First-principles data

1. Cu2ZnSiO4 (space group P-3m1): GGA-PBE magnetic moment per atom 0.0 μ_B/atom
2. PbZn$_{5}$SeTe$_{5}$ (space group P3m1): GGA-PBEsol volume 29 Å^3/atom
3. YAgOSe (space group R3m), at 4 GPa: GGA-PBEsol volumetric strain -4.857 %
4. CdMg$_{2}$ZnTe$_{4}$ (space group P-42m), under uniaxial strain of +2% in the [100] direction, other dimensions fixed: HSE06@PBE calculated E$_{g}$^dir 2.240 eV
5. alpha-quartz GeO2 (space group P3121), +1.2% biaxial strain in the (0001) plane: GGA-PBE volume 14 Å^3/atom; vs lab value: unstrained GeO2 (P3121): volume 13.54 Å³/atom (298 K, diffraction)
6. Se3Cl2 (space group P21/c), +2.4% uniaxial strain along [100]: PBEsol+D3(BJ) effective mass of electrons 0.88 m₀
7. Ga$_{2}$BP$_{3}$ (space group P3m1): LDA calculated E$_{g}$^dir 0.940 eV
8. CsPbCl$_{2}$Br perovskite (space group P4/mmm), (100) in-plane biaxial strain of -2.4%: GGA-PBE volume 38 Å^3/atom